Relaxed structures from a DFT study of interstitial Au in PbZrO3 (Pbam)

They can include metastable forms and reference structures, such as a clean host or a free molecule. Learned potentials proposed many of the starting structures, and made any amorphous part.

A periodic cell (AuO96Pb32Zr32, charge +5), relaxed in r2SCAN:
161
Lattice="0 11.8259 -8.2202 0 -11.8259 -8.2202 -11.8314 0 -8.2202" pbc="T T T"
O -8.848 -0.08 -22.458
O -11.82 -0.037 -22.179
O -10.516 -1.878 -20.537
O -10.171 4.048 -20.549
Pb -10.621 1.435 -20.435
O -5.816 0.11 -18.774
O -11.808 5.892 -18.657
O -11.726 -5.849 -18.589
O -8.927 -0.015 -18.604
Zr -10.401 -7.392 -18.498
Zr -10.315 -1.528 -18.481
Zr -7.544 1.443 -18.533
Zr -10.394 4.433 -18.495
O -3.058 0.022 -18.412
O -11.631 2.787 -18.275
O -11.765 -8.937 -18.208
O -9.093 -3.137 -18.247
O -6.117 -2.794 -18.221
O -5.784 2.848 -18.234
O -8.699 3.071 -18.227
Pb -4.654 1.23 -17.248
Pb -10.555 -10.339 -16.502
Pb -7.189 -1.455 -16.472
O -4.741 -1.045 -16.461
O -7.024 1.127 -16.472
Pb -7.635 4.349 -16.474
Pb -10.095 7.404 -16.46
Pb -7.673 -7.445 -16.436
O -10.016 -7.029 -16.436
O -7.712 -4.795 -16.436
Pb -10.12 -4.454 -16.437
O -10.697 -1.173 -16.431
O -1.078 1.038 -16.42
Pb -10.604 1.496 -16.389
O -10.036 4.785 -16.443
O -7.662 7.081 -16.439
O -11.662 -8.976 -14.659
O -6.127 -2.765 -14.673
O -2.92 2.9 -14.673
O -8.671 3.074 -14.68
O -8.697 -8.749 -14.64
O -3.172 -3.164 -14.564
O -9.093 -3.136 -14.593
O -0.208 -2.827 -14.597
O -11.62 2.787 -14.581
O -5.763 2.898 -14.601
O -9.084 8.697 -14.626
Au -4.347 1.482 -14.497
Zr -7.512 -10.383 -14.388
Zr -10.385 -7.379 -14.375
Zr -4.498 -7.369 -14.351
Zr -7.353 -4.447 -14.398
Zr -4.432 -1.619 -14.404
Zr -10.291 -1.502 -14.386
Zr -7.501 1.457 -14.372
Zr -1.308 1.461 -14.376
Zr -10.381 4.431 -14.389
Zr -7.383 7.373 -14.379
Zr -10.313 10.304 -14.387
O -8.873 -0.016 -14.325
O -2.965 0.01 -14.328
Zr -4.473 4.591 -14.346
O -11.729 -5.848 -14.248
O -5.847 -5.841 -14.248
O -11.819 5.875 -14.239
O -5.867 5.996 -14.189
O -5.784 0.113 -14.13
O -8.805 -5.953 -13.989
O -2.924 -5.959 -14.048
O -11.822 0.004 -13.997
O -2.858 5.82 -14.02
O -8.837 5.878 -13.984
Pb -4.77 -10.347 -12.536
Pb -1.735 -7.362 -12.452
Pb -7.124 10.25 -12.499
Pb -7.712 -7.392 -12.355
Pb -4.11 -4.419 -12.379
O -4.627 -1.854 -12.359
Pb -10.675 1.453 -12.398
Pb -4.076 7.42 -12.355
O -7.276 -10.055 -12.332
O -4.244 -7.724 -12.3
Pb -10.042 -4.449 -12.349
O -1.639 -4.201 -12.32
O -7.516 -4.043 -12.339
O -10.523 -1.844 -12.327
Pb -1.125 -1.543 -12.285
O -7.362 1.763 -12.338
O -1.317 1.82 -12.329
O -10.183 4.047 -12.325
O -4.266 4.107 -12.316
Pb -7.712 4.418 -12.307
Pb -10.056 7.348 -12.296
O -7.565 7.802 -12.316
O -4.612 10.008 -12.331
Pb -7.098 -1.579 -12.169
Pb -1.762 4.42 -12.195
Pb -4.551 1.539 -11.669
O -8.823 -5.949 -10.659
O -0.023 -0.041 -10.662
O -8.825 5.869 -10.665
O -5.892 0.005 -10.58
O -2.916 5.855 -10.586
O -2.753 -6.192 -10.479
O -3.025 0.026 -10.459
O -5.844 -5.863 -10.419
O -8.873 -0.059 -10.369
O -5.892 5.959 -10.392
Zr -4.495 -7.349 -10.272
Zr -7.352 -4.473 -10.278
Zr -1.407 -4.48 -10.275
Zr -10.324 -1.514 -10.264
Zr -4.375 -1.546 -10.268
Zr -7.517 1.437 -10.299
Zr -1.481 1.444 -10.251
Zr -4.5 4.51 -10.275
Zr -7.366 7.382 -10.265
Zr -1.391 7.355 -10.26
Zr -4.414 10.194 -10.318
O -6.189 -2.738 -10.15
O -3.206 -3.209 -10.131
O -9.073 -3.122 -10.056
O -0.239 -2.813 -10.057
O -5.694 2.774 -10.095
O -2.816 3.018 -10.115
O -3.151 8.663 -10.079
O -8.72 3.06 -10
O -0.19 8.987 -10.013
O -3.051 -9.052 -9.726
Pb -1.805 -7.365 -8.339
O -4.165 -6.95 -8.185
O -1.802 -4.748 -8.205
Pb -4.197 -4.404 -8.205
Pb -7.174 -1.512 -8.217
Pb -1.212 -1.534 -8.192
O -4.714 -1.278 -8.232
O -10.671 -1.142 -8.208
O -1.178 1.122 -8.206
O -7.117 1.16 -8.217
Pb -1.766 4.354 -8.205
O -4.144 4.744 -8.21
O -1.781 7.019 -8.21
Pb -4.173 7.294 -8.218
Pb -1.228 10.32 -8.239
Pb -4.756 1.467 -8.094
O -2.772 3.079 -6.378
O -3.202 -3.181 -6.3
O -0.251 -2.77 -6.349
O -6.204 -2.733 -6.287
O -5.72 2.802 -6.32
Zr -1.391 -4.477 -6.152
Zr -4.371 -1.498 -6.184
Zr -1.388 7.352 -6.177
Zr -1.539 1.448 -6.145
O -2.963 -0.021 -6.026
O -5.87 0.036 -5.89
Pb -1.129 -1.535 -4.185
O -1.609 -4.127 -4.097
O -1.375 1.818 -4.073
O -0.032 -0.025 -2.402
Zr -1.465 1.431 -2.039

A periodic cell (AuO96Pb32Zr32, charge -5), relaxed in r2SCAN:
161
Lattice="0 11.8259 -8.2202 0 -11.8259 -8.2202 -11.8314 0 -8.2202" pbc="T T T"
O -11.765 -0.016 -22.288
O -11.717 2.816 -22.092
O -10.437 -1.851 -20.56
Pb -10.511 1.597 -20.506
O -9.983 4.071 -20.539
O -11.705 -5.815 -18.834
O -11.753 0 -18.782
O -5.879 -0.01 -18.841
O -11.802 5.898 -18.72
Zr -10.416 -7.38 -18.484
Zr -10.288 -1.465 -18.503
O -8.788 -0.102 -18.518
Zr -7.39 1.458 -18.516
Zr -10.37 4.449 -18.506
O -9.141 -3.23 -18.411
O -11.631 2.804 -18.433
O -6.12 -2.817 -18.308
O -8.76 2.975 -18.13
Pb -7.659 -7.346 -16.437
O -9.864 -6.702 -16.443
O -7.628 -4.658 -16.441
Pb -10.229 -4.362 -16.44
Pb -7.059 -1.451 -16.441
O -10.612 -1.413 -16.441
O -4.713 -1.242 -16.441
O -1.343 1.01 -16.441
O -7.037 1.241 -16.441
Pb -10.578 1.537 -16.446
Pb -4.588 1.807 -16.442
O -4.586 4.169 -16.439
Pb -7.68 4.329 -16.444
O -10.151 4.722 -16.441
O -7.69 7.124 -16.441
Pb -10.088 7.532 -16.441
O -10.585 10.428 -16.441
O -8.856 -8.912 -14.845
O -8.758 2.977 -14.751
O -3.168 -3.151 -14.643
O -6.118 -2.819 -14.576
O -0.18 -2.834 -14.569
O -9.102 8.64 -14.567
O -9.139 -3.229 -14.469
Zr -10.417 -7.379 -14.399
Zr -4.511 -7.427 -14.407
Zr -7.341 -4.445 -14.396
Zr -10.289 -1.465 -14.38
Zr -4.349 -1.458 -14.391
O -8.789 -0.1 -14.364
Zr -7.39 1.459 -14.367
Zr -1.431 1.47 -14.394
O -11.632 2.803 -14.446
O -5.772 2.833 -14.358
O -2.995 2.815 -14.374
Zr -10.37 4.449 -14.378
Zr -7.328 7.384 -14.388
Zr -10.277 10.371 -14.381
O -5.843 -5.876 -14.263
O -2.882 -0.097 -14.255
Zr -4.396 4.49 -14.333
O -5.783 5.998 -14.273
O -8.734 11.683 -14.278
O -11.805 5.896 -14.159
O -8.731 -6.088 -14.056
O -2.912 -5.98 -14.101
O -11.705 -5.815 -14.05
O -11.756 -0.003 -14.097
O -8.732 5.778 -14.122
O -5.881 -0.012 -14.041
O -2.938 5.881 -13.489
Pb -4.345 1.572 -12.625
Pb -4.158 -4.476 -12.503
O -4.328 -7.826 -12.408
Pb -10.058 -4.327 -12.404
O -1.66 -3.993 -12.391
Pb -10.512 1.6 -12.377
Pb -7.646 4.498 -12.373
Pb -7.021 10.361 -12.376
O -7.567 -10.024 -12.35
Pb -7.647 -7.328 -12.291
O -7.542 -4.187 -12.325
O -10.438 -1.851 -12.321
O -4.499 -1.797 -12.323
Pb -7.021 -1.461 -12.284
Pb -1.148 -1.504 -12.303
O -1.675 1.501 -12.276
O -7.568 1.799 -12.312
O -4.327 3.998 -12.252
O -9.983 4.069 -12.344
Pb -10.057 7.495 -12.257
O -7.541 7.644 -12.337
O -4.499 10.029 -12.339
Pb -1.722 4.383 -12.176
Pb -4.158 7.35 -12.156
Pb -4.341 -10.257 -12.038
O -2.935 -5.946 -11.174
O -11.721 2.819 -10.794
O -11.763 -0.014 -10.593
O -5.87 0.015 -10.629
O -8.733 5.741 -10.612
O -2.912 5.845 -10.561
O -8.727 -6.053 -10.535
O -5.779 -5.825 -10.388
O -8.731 -0.145 -10.382
O -5.843 5.95 -10.4
O -5.774 -8.99 -10.3
O -2.999 -9.014 -10.285
Zr -4.393 -7.335 -10.327
Zr -1.478 -4.505 -10.343
Zr -7.327 -4.442 -10.274
O -0.256 -2.79 -10.289
Zr -10.277 -1.454 -10.28
Zr -4.389 -1.503 -10.273
Zr -7.367 1.438 -10.322
Zr -1.522 1.371 -10.263
Zr -4.512 4.399 -10.255
Zr -7.341 7.38 -10.266
Zr -1.394 7.379 -10.266
Zr -4.349 10.368 -10.271
O -6.191 -2.737 -10.199
O -2.896 -0.142 -10.189
O -9.104 -3.189 -10.098
O -0.181 8.993 -10.092
O -3.184 -3.191 -9.969
O -2.808 3.012 -9.99
O -3.169 8.674 -10.02
O -5.84 2.866 -9.95
O -8.857 2.913 -9.82
Au -0.318 -8.216 -8.222
Pb -2.364 -6.535 -8.223
Pb -4.446 -4.363 -8.221
O -1.13 -4.368 -8.221
Pb -1.241 -1.83 -8.221
Pb -7.2 -1.438 -8.221
O -4.838 -1.193 -8.221
O -7.065 1.001 -8.22
O -1.097 1.272 -8.22
Pb -4.705 1.433 -8.22
Pb -10.15 1.633 -8.221
Pb -1.79 4.302 -8.221
O -4.122 4.744 -8.221
O -1.725 7.06 -8.221
Pb -4.165 7.422 -8.22
Pb -1.192 10.363 -8.22
O -3.182 -3.188 -6.475
O -5.839 2.866 -6.491
O -2.808 3.013 -6.45
O -2.899 -0.139 -6.253
O -0.256 -2.791 -6.153
O -6.19 -2.738 -6.242
Zr -4.388 -1.503 -6.168
Zr -1.522 1.371 -6.178
Zr -1.394 7.379 -6.176
Zr -1.478 -4.504 -6.099
Zr -7.367 1.436 -6.118
O -5.871 0.015 -5.814
Pb -1.717 4.382 -4.267
O -1.68 1.501 -4.165
O -1.659 -3.995 -4.051
Pb -1.148 -1.503 -4.139
O -2.882 -0.096 -2.185
Zr -1.43 1.471 -2.047

A periodic cell (AuO96Pb32Zr32, charge -4, atomic moments summing to 0.6 μB), relaxed in r2SCAN:
161
Lattice="0 11.8259 -8.2202 0 -11.8259 -8.2202 -11.8314 0 -8.2202" pbc="T T T"
Zr -10.389 -1.439 -22.565
O -9.835 -1.878 -20.549
Pb -9.9 1.759 -20.549
O -10.275 4.104 -20.549
O -5.836 0.068 -18.796
O -11.826 5.944 -18.66
Zr -10.374 -7.338 -18.477
Zr -10.39 -1.439 -18.534
O -8.827 -0.048 -18.518
Zr -7.405 1.476 -18.514
Zr -10.412 4.487 -18.478
O -9.101 -3.166 -18.342
O -6.154 -2.781 -18.308
O -11.693 2.909 -18.263
O -5.753 2.862 -18.17
O -8.663 3.116 -18.241
Pb -10.619 -10.358 -16.508
Pb -10.154 -4.127 -16.476
O -7.08 1.157 -16.453
Pb -7.657 4.361 -16.457
O -10.315 10.122 -16.464
Pb -7.658 -7.465 -16.421
O -10.069 -7.089 -16.447
O -7.72 -4.7 -16.434
O -10.321 -1.705 -16.414
Pb -7.168 -1.443 -16.448
O -4.75 -1.155 -16.425
Pb -4.662 1.443 -16.428
Pb -10.616 1.469 -16.373
O -10.068 4.739 -16.431
O -7.721 7.129 -16.445
Pb -10.156 7.701 -16.402
O 0 -0.001 -15.121
O -6.077 -2.863 -14.711
O -11.83 0.001 -14.68
O -8.633 3.118 -14.652
O -11.693 -8.918 -14.61
O -8.662 -8.71 -14.635
O -3.168 -3.116 -14.64
O -5.675 2.779 -14.569
O -2.729 3.168 -14.537
O -9.103 8.657 -14.534
Zr -7.405 -10.35 -14.365
Zr -4.491 -7.405 -14.392
Zr -10.412 -7.34 -14.4
Zr -7.338 -4.42 -14.392
O -9.059 -3.113 -14.352
Zr -4.426 -1.476 -14.363
Zr -10.286 -1.434 -14.377
O -8.912 0.056 -14.365
O -3.009 0.054 -14.364
Zr -7.411 1.474 -14.367
O -11.591 2.812 -14.438
Zr -10.374 4.487 -14.402
Zr -4.47 4.454 -14.41
Zr -7.361 7.373 -14.41
O -8.823 11.774 -14.358
Zr -1.442 1.439 -14.345
O -5.915 5.914 -14.26
O -11.824 -5.879 -14.217
O -5.915 -5.913 -14.227
O -5.999 -0.071 -14.084
O -8.851 -5.924 -13.952
O -2.98 -5.901 -13.953
O -8.83 5.883 -13.975
O -3 5.944 -13.974
Pb -4.702 -10.385 -12.331
O -6.932 -9.949 -12.329
O -4.471 -7.686 -12.329
Pb -1.819 -7.409 -12.329
Pb -7.587 -7.239 -12.329
Pb -4.246 -4.589 -12.33
Pb -10.011 -4.417 -12.33
O -7.358 -4.139 -12.33
O -1.556 -4.101 -12.33
O -4.902 -1.877 -12.329
Pb -1.934 -1.758 -12.329
O -10.661 -1.52 -12.329
Pb -7.132 -1.44 -12.328
Au -0.001 -0.001 -12.33
Pb -4.477 1.618 -12.328
Pb -10.6 1.706 -12.328
O -7.406 1.784 -12.329
O -1.998 1.878 -12.33
O -10.1 4.028 -12.33
O -4.311 4.049 -12.329
Pb -1.799 4.307 -12.329
Pb -7.678 4.456 -12.328
Pb -4.154 7.371 -12.33
Pb -10.032 7.518 -12.329
O -7.519 7.777 -12.329
O -4.428 10.042 -12.33
Pb -7.352 10.209 -12.331
O -8.852 -5.923 -10.706
O -2.98 -5.901 -10.707
O -8.831 5.884 -10.685
O -3.001 5.944 -10.684
O -6.005 -0.074 -10.574
O -5.915 -5.913 -10.431
O -0.008 -5.946 -10.44
O -5.917 5.91 -10.398
Zr -1.545 -10.391 -10.282
O -2.771 -8.711 -10.306
Zr -4.493 -7.406 -10.266
Zr -1.42 -4.486 -10.259
Zr -7.34 -4.421 -10.267
O -9.057 -3.11 -10.31
Zr -4.426 -1.476 -10.295
Zr -10.287 -1.435 -10.281
O -8.919 0.062 -10.295
O -3.014 0.058 -10.298
Zr -1.442 1.439 -10.314
Zr -7.412 1.474 -10.291
Zr -1.456 7.338 -10.256
Zr -4.42 10.352 -10.292
O -11.589 2.81 -10.226
Zr -4.469 4.453 -10.248
Zr -7.361 7.373 -10.249
O -0.239 9.014 -10.22
O -5.672 2.776 -10.09
O -2.727 3.17 -10.125
O -3.169 -3.115 -10.02
O -0.137 -2.909 -10.044
O -8.631 3.121 -10.007
O -3.197 8.709 -10.007
O -6.078 -2.863 -9.949
O -0.001 0 -9.538
Pb -1.675 4.127 -8.256
Pb -1.216 10.355 -8.286
O -1.508 -10.119 -8.245
Pb -1.677 -7.698 -8.183
O -4.111 -7.127 -8.225
O -1.762 -4.738 -8.211
Pb -4.174 -4.361 -8.237
Pb -1.213 -1.47 -8.151
Pb -7.169 -1.445 -8.213
O -4.751 -1.156 -8.234
O -7.08 1.158 -8.205
Pb -4.66 1.444 -8.229
O -1.514 1.706 -8.195
O -4.11 4.696 -8.214
O -1.763 7.086 -8.227
Pb -4.174 7.466 -8.202
O -5.751 2.862 -6.487
O -3.198 -3.119 -6.431
O -6.157 -2.777 -6.351
O -0.136 8.915 -6.4
Zr -1.457 -4.488 -6.182
O -0.242 -2.81 -6.213
Zr -1.544 1.435 -6.157
Zr -1.419 7.339 -6.18
Zr -4.419 -1.474 -6.148
O -2.915 -0.059 -6.144
O -2.773 3.112 -6.13
O -0.006 5.881 -5.999
O -5.83 0.072 -5.863
O -1.731 -4.028 -4.109
Pb -1.231 -1.706 -4.111
O -1.171 1.521 -4.109
O -2.922 -0.053 -2.073
O -0.003 -0.001 -1.759

A periodic cell (AuO48Pb16Zr16, charge +3), relaxed in r2SCAN:
81
Lattice="-5.9157 0 8.2202 5.9157 0 8.2202 0 11.8259 0" pbc="T T T"
O -0.277 9.023 1.736
O 0.211 2.774 1.932
Zr 1.443 4.467 2.037
Zr 1.366 10.253 2.034
Zr -1.458 7.364 2.062
O 0.024 5.941 2.201
O -0.013 0.021 2.484
Pb 0.856 1.745 4.117
O -1.359 1.865 4.11
O 1.581 3.969 4.109
Pb -1.823 4.473 4.135
Pb 1.683 7.354 4.09
O -1.637 7.735 4.11
O 1.143 9.831 4.109
Pb -1.261 10.405 4.102
Au 2.943 11.821 4.108
O -0.025 0.018 5.736
O 2.934 5.905 5.72
O -2.978 5.902 5.804
O -0.006 5.918 6.014
O -2.978 11.812 6.014
O 2.937 11.822 6.134
Zr -1.585 1.442 6.218
Zr 1.437 4.477 6.183
Zr 4.424 7.34 6.185
Zr -1.464 7.371 6.16
Zr 1.368 10.255 6.183
Zr -4.383 10.362 6.218
O 0.22 2.77 6.284
O -2.777 3.087 6.408
O 3.168 3.096 6.414
O -3.189 8.719 6.401
O 2.705 8.723 6.411
O -0.267 9.014 6.489
Pb 1.274 1.518 8.114
Pb 4.585 10.304 8.112
O -1.176 1.113 8.213
O 4.743 1.113 8.226
Pb -1.743 4.388 8.197
O -4.138 4.792 8.23
O 1.782 4.794 8.206
O -1.828 7.041 8.231
O 4.09 7.042 8.211
Pb -4.222 7.409 8.191
O -4.793 10.678 8.214
O 1.121 10.678 8.225
Pb -4.638 1.513 8.338
Pb 4.169 4.393 8.252
Pb 1.694 7.413 8.252
Pb -1.323 10.307 8.327
O 0.188 2.833 9.912
O -2.769 3.073 10.007
O 3.113 3.062 10.007
O -3.228 8.701 10.045
O 2.716 8.707 10.046
Zr 4.335 1.448 10.222
O -0.282 9.056 10.17
Zr 1.536 10.367 10.223
Zr -1.409 1.56 10.255
Zr 1.419 4.443 10.283
Zr -1.484 7.334 10.256
O -2.969 11.81 10.303
O -0.026 5.91 10.418
O 2.963 11.792 10.424
O 2.953 5.891 10.631
O 0.008 0.001 10.686
O -2.963 5.888 10.718
Pb 1.216 1.386 12.338
O -1.18 1.988 12.328
O 1.587 4.074 12.331
Pb 1.782 7.355 12.319
O -1.626 7.823 12.329
Pb -0.912 10.04 12.328
O 1.309 9.955 12.329
Pb -1.72 4.468 12.351
O -0.005 11.816 13.962
O -0.051 5.889 14.24
Zr -1.41 1.559 14.407
Zr 1.414 4.446 14.382
O -0.277 9.052 14.49
O 0.209 2.813 14.732

A periodic cell (AuO48Pb16Zr16, charge +1), relaxed in r2SCAN with forces of up to 0.27 eV/Å left:
81
Lattice="-5.9157 0 8.2202 5.9157 0 8.2202 0 11.8259 0" pbc="T T T"
O -0.151 8.981 1.831
O 0.3 2.708 1.967
Zr 1.419 4.477 2.067
Zr -1.441 7.386 2.081
Zr 1.482 10.31 2.073
O -0.102 5.829 2.217
O -0.113 11.795 2.42
Pb 1.279 1.451 3.918
Pb -1.762 4.396 4.049
O -1.51 1.832 4.122
O 1.651 4.083 4.113
O -1.64 7.773 4.128
O 1.308 10.056 4.12
Pb 1.803 7.337 4.206
Pb -1.19 10.33 4.158
O -2.927 5.905 5.837
O 3.021 5.863 5.785
O 0.044 0.088 5.891
O 0.112 6.049 6.015
O -3.002 11.815 6.025
Zr 1.415 4.486 6.149
Zr -1.522 1.474 6.183
Zr 4.392 1.481 6.162
Zr -1.423 7.38 6.19
Zr -4.428 10.305 6.205
Zr 1.49 10.261 6.187
O 2.931 11.801 6.174
O -0.25 9.062 6.336
O -2.947 2.978 6.391
O 0.01 2.988 6.35
O -3.205 8.696 6.393
O 2.73 8.675 6.362
O 2.997 2.991 6.454
Pb 1.359 1.38 7.537
O -1.324 1.197 8.219
Pb -1.729 4.328 8.232
Pb 4.182 4.433 8.159
O -4.168 4.78 8.237
O 1.785 4.772 8.225
O -1.799 7.025 8.231
O 4.149 7.05 8.234
O 1.169 10.63 8.225
O -4.759 10.715 8.241
O 4.702 1.232 8.251
Pb -4.156 7.421 8.256
Pb 1.717 7.403 8.314
Pb -1.232 10.347 8.341
Pb 4.636 10.34 8.286
Pb -4.62 1.408 8.374
O -0.022 8.768 9.93
O 2.846 8.833 10.02
O -3.034 8.857 10.024
O -2.747 3.146 10.066
O 3.4 3.379 10.119
O 0.07 2.898 10.151
O -3.285 0.248 10.321
Zr -1.556 1.416 10.282
Au 1.486 1.423 10.289
Zr 4.417 1.52 10.291
Zr 1.461 4.5 10.293
Zr -1.435 7.356 10.299
Zr 1.435 10.249 10.296
O -0.097 5.8 10.415
O 2.933 11.794 10.386
O -0.451 11.428 10.462
O 2.828 6.075 10.618
O -3.023 5.953 10.66
Pb -1.775 4.367 12.223
O -1.586 1.696 12.328
O 1.684 4.15 12.341
O -1.607 7.77 12.337
Pb 1.781 7.353 12.425
O 1.227 10.031 12.35
Pb -1.227 10.375 12.477
Pb 1.431 1.605 13.022
O -0.026 0.016 14.107
O 0.097 6.05 14.255
Zr 1.421 4.528 14.41
Zr -1.432 7.382 14.403
O 0.061 2.935 14.478
O -0.252 9.058 14.652

A periodic cell (AuO48Pb16Zr16, charge -1), relaxed in r2SCAN with forces of up to 0.12 eV/Å left:
81
Lattice="-5.9157 0 8.2202 5.9157 0 8.2202 0 11.8259 0" pbc="T T T"
O 0.18 2.841 1.726
O -0.187 9.007 1.753
Zr 1.437 4.514 2.09
O 0.002 5.919 2.121
Zr -1.418 7.326 2.086
O 0.016 0.006 2.715
O -1.254 1.9 4.113
O 1.486 4.228 4.11
Pb -1.789 4.285 4.106
Pb 1.813 7.533 4.085
O -1.548 7.592 4.104
O 1.296 9.932 4.116
Pb 1.223 1.489 4.18
Pb -1.209 10.386 4.157
O 0.005 0 5.787
O 2.967 0.025 5.981
O 3.2 3.167 6.043
O -2.902 5.857 5.992
O 2.913 5.959 5.997
O -2.927 11.785 5.972
O -3.203 8.638 6.074
Zr -1.498 1.473 6.162
Zr 4.441 1.458 6.184
O -2.791 3.059 6.202
Zr 1.438 4.455 6.156
Zr -1.425 7.401 6.152
O 2.794 8.768 6.246
Zr -4.422 10.37 6.17
Zr 1.512 10.36 6.165
O -0.023 5.895 6.33
O 0.222 2.784 6.374
O -0.212 9.04 6.376
Au -5.885 0.006 8.235
O -1.317 1.173 8.227
Pb 1.325 1.568 8.22
O 3.894 1.83 8.226
Pb -4.131 2.062 8.221
Pb 4.241 4.152 8.214
O -4.116 4.526 8.226
O 1.81 4.471 8.224
Pb -1.686 4.724 8.208
O -1.818 7.273 8.225
O 4.143 7.313 8.226
Pb -4.243 7.687 8.216
Pb 4.147 9.805 8.22
O -3.895 10.016 8.228
Pb -1.32 10.315 8.23
O 1.318 10.651 8.225
Pb 1.737 7.182 8.3
O 0.213 2.786 10.077
O -0.005 5.908 10.103
O -0.214 9.039 10.073
O -2.805 3.045 10.25
O 2.776 8.756 10.18
Zr -1.501 1.476 10.293
Zr 4.439 1.472 10.27
Zr 1.438 4.439 10.297
Zr -1.43 7.39 10.301
Zr -4.415 10.366 10.284
Zr 1.512 10.369 10.288
O 3.197 3.171 10.411
O 2.891 5.982 10.407
O -3.195 8.644 10.388
O 2.973 0.021 10.478
O -2.904 5.858 10.475
O -2.915 11.771 10.479
O 0.01 0.002 10.664
Pb 1.221 1.477 12.281
O -1.259 1.894 12.341
O 1.49 4.25 12.342
O -1.523 7.598 12.345
O 1.306 9.929 12.335
Pb -1.217 10.376 12.279
Pb -1.79 4.283 12.366
Pb 1.808 7.534 12.379
O 0.015 0.003 13.725
O 0.009 5.931 14.344
Zr 1.433 4.521 14.364
Zr -1.431 7.328 14.367
O 0.186 2.84 14.718
O -0.178 9.005 14.706

A periodic cell (AuO48Pb16Zr16, charge -3), relaxed in r2SCAN with forces of up to 0.27 eV/Å left:
81
Lattice="-5.9157 0 8.2202 5.9157 0 8.2202 0 11.8259 0" pbc="T T T"
O -0.09 8.977 1.732
O 0.264 2.741 1.946
Zr 1.442 4.507 2.081
Zr -1.477 7.373 2.106
O -0.304 5.57 2.389
O -0.026 11.807 2.383
Pb 1.181 1.569 3.885
Pb -1.716 4.407 3.941
O -1.273 1.768 4.126
O 1.565 4.096 4.143
O -1.255 7.722 4.131
O 1.297 10.001 4.124
Pb -1.315 10.307 4.199
Pb 1.667 7.396 4.332
O 2.96 5.981 5.813
O -3.086 0.107 5.939
O -0.102 11.673 5.927
O -2.562 5.57 6.042
O 3.059 11.766 5.988
O 0.212 6.082 6.135
Zr -1.563 1.448 6.155
Zr 4.422 1.504 6.158
Zr 1.465 4.417 6.175
Au -4.364 7.434 6.189
Zr -1.457 7.392 6.174
O -2.539 9.265 6.176
Zr -4.393 10.293 6.194
Zr 1.557 10.387 6.155
O 2.803 8.67 6.297
O 0.103 2.902 6.441
O 3.157 3.113 6.352
O -2.911 2.935 6.485
O 0.067 8.835 6.618
Pb 1.539 7.43 7.955
Pb -1.762 4.429 8.07
Pb 4.312 4.493 8.109
Pb -1.237 10.275 8.11
O -1.207 1.167 8.22
O 4.688 1.204 8.219
Pb -4.585 1.606 8.174
O -4.264 4.649 8.236
O 1.82 4.738 8.223
O 4.409 7.046 8.241
O -1.644 7.086 8.239
O -4.679 10.738 8.207
O 1.354 10.736 8.208
Pb 1.155 1.51 8.255
Pb 4.642 10.344 8.334
Pb -4.538 7.338 8.859
O -0.168 9.038 9.824
O 0.18 2.821 9.982
O -2.822 3.065 10.077
O -3.057 8.814 10.113
O 2.986 8.882 10.083
O 3.15 3.091 10.191
Zr 1.428 4.41 10.25
Zr -1.444 7.411 10.247
Zr -1.532 1.498 10.294
Zr 4.374 1.458 10.257
Zr -4.394 10.404 10.294
Zr 1.49 10.376 10.257
O -0.097 5.768 10.378
O 2.932 0.037 10.457
O -3.02 0.088 10.452
O 0.044 0.056 10.579
O 2.898 5.971 10.649
O -2.922 5.913 10.734
Pb 1.295 7.482 11.756
O -1.319 1.839 12.326
O 1.537 4.147 12.335
Pb -1.675 4.511 12.341
O -1.33 7.684 12.341
O 1.284 10.052 12.323
Pb 1.243 1.402 12.395
Pb -1.229 10.393 12.523
O 0.048 0.06 13.964
Zr 1.442 4.49 14.346
O -0.433 5.395 14.355
Zr -1.3 7.365 14.389
O -0.489 9.361 14.549
O 0.236 2.764 14.615

A periodic cell (AuO48Pb16Zr16, charge -3), relaxed in r2SCAN with forces of up to 0.10 eV/Å left:
81
Lattice="-5.9157 0 8.2202 5.9157 0 8.2202 0 11.8259 0" pbc="T T T"
O -0.071 3.044 1.753
O -0.219 9.077 1.837
Zr 1.482 4.419 2.062
Zr -1.398 7.36 2.079
O 0.155 6.089 2.17
O 0.173 0.135 2.332
Pb 1.779 7.298 4.047
Pb 1.254 1.507 4.073
O -1.152 1.775 4.103
Pb -1.571 4.226 4.091
O 1.088 4.255 4.122
O -1.575 7.775 4.106
O 1.325 10.007 4.129
Pb -1.172 10.28 4.216
O -2.934 3.019 5.664
O 0.156 0.132 5.843
O -2.894 5.868 5.806
O 3.015 5.893 5.822
O 2.973 3.01 5.865
O -2.761 11.633 5.911
Zr 1.499 4.473 6.13
O 0.153 6.099 6.108
Zr -4.354 10.305 6.114
O 3.061 11.74 6.109
Zr -1.521 1.435 6.206
Zr 4.357 1.481 6.178
Zr -1.42 7.348 6.164
O -3.219 8.632 6.225
Zr 1.532 10.345 6.168
O -0.292 9.127 6.264
O 2.756 8.716 6.39
O 0.016 2.973 6.557
O -0.99 0.741 8.221
Pb -5.245 0.953 8.213
Pb 1.276 1.427 8.207
O 3.822 1.974 8.219
Au -3.084 2.439 8.224
Pb 4.429 4.211 8.226
Pb -1.13 4.343 8.214
O 1.902 4.612 8.215
O -4.344 4.896 8.218
O 4.208 7.183 8.217
Pb -4.232 7.324 8.214
O -1.786 7.27 8.218
Pb 1.829 7.344 8.226
Pb 4.573 10.153 8.216
Pb -1.313 10.255 8.224
O -4.494 10.52 8.216
O 1.203 10.531 8.217
O 0.02 2.97 9.884
O 2.77 8.727 10.036
Zr -1.524 1.44 10.23
O -3.207 8.645 10.211
O -0.278 9.112 10.174
Zr 4.356 1.482 10.261
Zr 1.498 4.472 10.305
O 0.122 6.069 10.311
Zr -1.427 7.349 10.275
Zr -4.357 10.307 10.319
Zr 1.536 10.339 10.266
O 3.046 11.753 10.333
O -2.77 11.642 10.532
O 0.142 0.117 10.608
O 2.994 3.033 10.563
O -2.904 5.868 10.637
O 2.999 5.912 10.6
O -2.938 3.012 10.795
Pb -1.169 10.288 12.214
Pb 1.243 1.482 12.35
O -1.147 1.775 12.335
Pb -1.568 4.227 12.347
O 1.105 4.28 12.317
O -1.577 7.77 12.333
O 1.337 10.003 12.306
Pb 1.775 7.288 12.409
O 0.184 0.136 14.083
O 0.172 6.111 14.271
Zr 1.482 4.416 14.374
Zr -1.399 7.362 14.358
O -0.226 9.085 14.595
O -0.081 3.055 14.68
